Au7Cd2Ag (space group Cm)
functional: PET-MAD-S 1.6 (machine-learned potential)
volume: 18.1 Å³ per atom

intermetallic TiNi2Cu (space group P4/mmm)
functional: PBEsol
volume: 11.9 Å³ per atom

C2HfMoNTi (space group Imm2)
functional: r²SCAN
volume: 10.8 Å³ per atom

Bi2ClS3ScSe (space group Cm)
functional: PBEsol
volume: 23.0 Å³ per atom

SSb4Se7Si (space group R3m)
functional: MACE-MPA-0 (machine-learned potential)
volume: 30.1 Å³ per atom

Cr2MnZnF8 (chromium manganese zinc fluoride) (space group C2/m)
functional: MACE-MPA-0 (machine-learned potential)
remark: not the ground state
volume: 13.4 Å³ per atom

Mo3WCo2Ni8Cu2 (space group I4/mmm)
functional: PBEsol
volume: 11.7 Å³ per atom

B2 barium telluride
functional: r²SCAN
volume: 38.2 Å³ per atom
observed: BaTe (Fm-3m): volume = 42.62 Å³/atom (diffraction)